Calculated properties

[GGA-PBEsol] tetragonal TiO2 (space group P4_2/nmc), at the lattice parameters of HfO2: calculated band gap Eg = 1.73 eV [measured: unstrained TiO2 (phase not stated): band gap = 3.0 eV (298 K)]
[r²SCAN] monoclinic Ta3IrO8 (space group P2/m): calculated band gap Eg = 0.00 eV
[r²SCAN] monoclinic GePtS2Se2 (space group P2/m), at the lattice parameters of HfPtS2Se2: calculated band gap Eg = 0.74 eV
[B3PW91] Si: calculated band gap Eg = 1.72 eV [measured: band gap = 1.1 eV (diamond structure, 0 K)]
[r²SCAN] tetragonal Ti2N2O (space group I4/mmm): calculated band gap Eg = 0.97 eV
[WC] monoclinic PdNi3Sn4 (space group Pm): calculated band gap Eg = 0.00 eV
[rev-vdW-DF2] Ca2BiTaO6 (space group Pmm2): calculated band gap Eg = 1.54 eV
[GW (G0W0 from PBE)] hexagonal ordered W0.5Mo0.5S2 (space group P-6m2), under an applied pressure of 3 GPa: calculated band gap Eg = 1.09 eV [measured: W0.5Mo0.5S2 (alloy, P63/mmc) at ambient pressure: band gap = 1.4 eV (photoluminescence at ambient conditions)]